| Formula | Space group | System | Method | Remark | Result | measured |
|---|---|---|---|---|---|---|
| PtAs2 | Pa-3 | - | SCAN | - | bulk modulus 162 GPa | bulk modulus 220 GPa (high-pressure equation of state) |
| double hexagonal close-packed La | - | - | revTPSS | - | elastic constant C33 56.6 GPa; elastic constant C44 14.9 GPa; elastic constant C66 16.1 GPa | - |
| layered LiCoO2 | R-3m | - | r²SCAN+D3 | - | elastic constant C33 249 GPa; elastic constant C44 74.0 GPa; elastic constant C66 149 GPa | - |
| cubic BAs | No. 216 | single point on the r2SCAN geometry | HSE06 with spin-orbit coupling | - | theoretical band gap 1.8 eV | band gap 1.82 eV (cubic (zinc blende), single crystal, 300 K, UV-visible absorption) |
| Nb4AlC3 | P63/mmc | - | DFT (LDA) | - | volume 13 Å³/atom | - |
| tetragonal KCuF3 | No. 140 | - | BLYP | without LO-TO splitting | top optical phonon 455 cm-1 | - |
| α-InCl | P213 | - | DFT-PBE | - | volume 31 Å³/atom | volume 29.56 Å³/atom (diffraction) |
| powellite (CaMoO4) | - | - | revPBE+D3 | - | static permittivity 12 | static permittivity 9.5 (ceramic, microwave, sintered with Y2O3-Li2O aid at 775 C) |